DFT results

As measured, undoped SiC (2H, P63mc) has a band gap of 3.3 eV (indirect). A substitutional Sb impurity at the Si site (Sb(Si)) in 2H-silicon carbide [P6_3mc] (doped with 12.5% antimony and biaxially strained by -0.75% in the (0001) plane) was studied in LDA, where its calculated widest gap near the Fermi level equals 1.584 eV and its calculated gap between filled and empty levels equals 0.000 eV.
A neutral Ga antisite on the Al site (Ga(Al)) (site 2 of 2) in Al4 Ga1 N5 [R-3m] (40-atom simulation cell) was studied in HSE06, where its calculated widest gap near the Fermi level equals 4.127 eV and its calculated gap between filled and empty levels equals 4.127 eV.
A substitutional Sb impurity at the Sn site (Sb(Sn)) in Hf1 S2 Se2 Sn1 [C2] (1 in every 5 substituted) was studied in PBE, where its calculated widest gap near the Fermi level equals 0.613 eV and its calculated gap between filled and empty levels equals 0.000 eV.
Within PBE0, a neutral O vacancy defect (v(O)) in 2H-copper indium oxide [P6_3/mmc] (32-atom simulation cell) (remark: doubtful: the step to a band edge, which was taken from another method's bands, may not hold here) is found to have a calculated widest gap near the Fermi level of 2.389 eV and a calculated gap between filled and empty levels of 2.389 eV.
Within LDA, a neutral native O interstitial (O(i)) in Mg1 O8 W2 Zn1 [P2] (24-atom simulation cell) is found to have a calculated widest gap near the Fermi level of 2.480 eV and a calculated gap between filled and empty levels of 2.480 eV.
A substitutional Ga impurity at the Ge site (Ga(Ge)) in Ge1 O8 Si3 [Immm] (1 in every 4 substituted) was studied in optB86b-vdW, where its calculated widest gap near the Fermi level equals 4.120 eV and its calculated gap between filled and empty levels equals 0.000 eV.
Within HSE06@PBE, a neutral O vacancy (next to 1 Hf and 2 Sn) in HfSn2GeO8 [Immm] (24-atom cell) is found to have a calculated widest gap near the Fermi level of 1.253 eV and a calculated gap between filled and empty levels of 1.253 eV.
Within PBE, a substitutional Te impurity at the Sb site (Te(Sb)) in Al2 As3 Ga2 Sb1 [Pmm2] (1 in every 4 substituted) is found to have a calculated widest gap near the Fermi level of 0.587 eV and a calculated gap between filled and empty levels of 0.000 eV.
Experiment gives CuP2 (P21/c) a band gap of 1.51 eV (optical absorption edge at room temperature). Within PBEsol0, copper diphosphide [P2_1/c] is found to have a calculated widest gap near the Fermi level of 2.197 eV and a calculated gap between filled and empty levels of 2.197 eV.
A neutral native Ba interstitial (Ba(i)) in benitoite-type BaTiSi3O9 (28-atom simulation cell) was studied in PBEsol (remark: doubtful: the moment doesn't fit the electron count, so bands are partly filled on this k-mesh), where its calculated widest gap near the Fermi level equals 4.223 eV and its calculated gap between filled and empty levels equals 0.000 eV.
cotunnite-type calcium hydride [Pnma] was studied in rSCAN, where its calculated widest gap near the Fermi level equals 3.477 eV and its calculated gap between filled and empty levels equals 3.477 eV.
Within PBE, CuAu-ordered GaAlAs2 [P-4m2] is found to have a calculated widest gap near the Fermi level of 0.852 eV and a calculated gap between filled and empty levels of 0.852 eV.
Within r2SCAN, a neutral K vacancy defect (v(K)) in Au1 K1 Na2 O2 [Pnnm] (24-atom simulation cell) is found to have a calculated widest gap near the Fermi level of 2.314 eV and a calculated gap between filled and empty levels of 0.000 eV.
Within PBE, a substitutional Al impurity at the Ge site (Al(Ge)) in Ge1 N4 Si2 [I-42d] (1 in every 4 substituted) is found to have a calculated widest gap near the Fermi level of 2.996 eV and a calculated gap between filled and empty levels of 0.000 eV.
A neutral Se antisite on the S site (Se(S)) (site 3 of 3) in S3 Se1 Zr2 [P3m1] (54-atom simulation cell) was studied in r²SCAN+D3(BJ), where its calculated widest gap near the Fermi level equals 0.828 eV and its calculated gap between filled and empty levels equals 0.828 eV.
CdZn7S8 [P3m1] was studied in r²SCAN+D3(BJ), where its calculated widest gap near the Fermi level equals 2.201 eV and its calculated gap between filled and empty levels equals 2.201 eV.
In experiments on MgZn2O3 (alloy, P63mc), the band gap is 3.99 eV (film, optical transmission). MgZn2O3 [I-4m2] (under -2.4% of biaxial strain in the (001) plane) was studied in HSE06@PBE, where its calculated widest gap near the Fermi level equals 3.240 eV and its calculated gap between filled and empty levels equals 3.240 eV.
Experimentally, BaTiO3 (P4mm) has a band gap of 3.3 eV (n-type). Within PBE, rhombohedral barium titanate is found to have a calculated widest gap near the Fermi level of 2.363 eV and a calculated gap between filled and empty levels of 2.363 eV.
A neutral native Zn interstitial (Zn(i)) in Ge1 O8 Si1 Zn4 [I-4] (28-atom simulation cell) was studied in HSE06, where its calculated widest gap near the Fermi level equals 2.692 eV and its calculated gap between filled and empty levels equals 2.692 eV.
A substitutional P impurity at the O site (P(O)) (site 2 of 4) in Cd1 O3 Zn2 [R3] (1 in every 12 substituted) was studied in PBE0, where its calculated widest gap near the Fermi level equals 0.457 eV, its calculated gap between filled and empty levels equals 0.000 eV, its net spin moment of the cell equals 1 μB and its largest spin moment on one atom equals 0.298 μB.
A substitutional Cl impurity at the S site (Cl(S)) (site 3 of 5) in S5 Se1 Zn6 [P3m1] (1 in every 20 substituted) was studied in PW91, where its calculated widest gap near the Fermi level equals 1.556 eV and its calculated gap between filled and empty levels equals 0.000 eV.
In experiments on undoped Sb2S3 (orthorhombic, Pnma), the band gap is 1.72 eV (298 K, direct). A substitutional Ge impurity at the Sb site (Ge(Sb)) (3-fold site) in antimony trisulfide [C2/m] (1 in every 12 substituted) was studied in LDA, where its calculated widest gap near the Fermi level equals 0.587 eV and its calculated gap between filled and empty levels equals 0.000 eV.
Within HSE06@PBE, a neutral O interstitial (O(i)) in Al2 C1 S1 [R3m] (28-atom simulation cell) is found to have a calculated widest gap near the Fermi level of 1.861 eV and a calculated gap between filled and empty levels of 1.861 eV.
When undoped BPS4 (alloy, Ibam) is measured, the band gap is 3.3 eV (UV-vis-NIR spectroscopy). Within r²SCAN0, a neutral B vacancy defect (v(B)) in boron thiophosphate [I222] (biaxial ε∥ = +2.4% on (001), 36 atoms/cell) is found to have a calculated widest gap near the Fermi level of 1.644 eV, a net spin moment of the cell of 2.999 μB and a largest spin moment on one atom of 0.389 μB.
Within PBEsol, SnGe4Te5 [Cm] is found to have a calculated widest gap near the Fermi level of 0.320 eV and a calculated gap between filled and empty levels of 0.320 eV.
Ge2 N4 Si1 [R3m] was studied in PBE, where its calculated widest gap near the Fermi level equals 2.022 eV and its calculated gap between filled and empty levels equals 2.022 eV.
Within LDA, Al2 B3 N5 [Cm] is found to have a calculated widest gap near the Fermi level of 2.905 eV and a calculated gap between filled and empty levels of 2.905 eV.
GaAl5N6 [P31m] was studied in HSE06, where its calculated widest gap near the Fermi level equals 5.196 eV and its calculated gap between filled and empty levels equals 5.196 eV.
Measurements on Mg0.25Zn0.75O (alloy, wurtzite, P63mc) find a band gap of 3.8 eV (film, 300 K, optical absorption). N substituting for O (next to 6 Zn) in MgZn3O4 [R-3m] (1 in 16) was studied in HSEsol (remark: doubtful), where its calculated widest gap near the Fermi level equals 1.726 eV, its net spin moment of the cell equals 1 μB and its largest spin moment on one atom equals 0.530 μB.
As measured, KTaO3 (Pm-3m) has a band gap of 3.65 eV (cubic perovskite, 77 K, second of two analyses of same data, Faraday effect). perovskite potassium tantalate was studied in HSE06, where its calculated widest gap near the Fermi level equals 3.508 eV and its calculated gap between filled and empty levels equals 3.508 eV.
When undoped Lu2O3 (Ia-3) is measured, the band gap is 5.5 eV. Within PBE+D3(BJ), a neutral Lu vacancy defect (v(Lu)) (site 2 of 2) in lutetium oxide [Ia-3] (40-atom simulation cell) is found to have a calculated widest gap near the Fermi level of 3.996 eV and a calculated gap between filled and empty levels of 0.000 eV.
Within LAK, Ga substituting for Sn in Si2GeSn [R3m] (1 in 7) is found to have a calculated widest gap near the Fermi level of 0.434 eV and a calculated gap between filled and empty levels of 0.000 eV.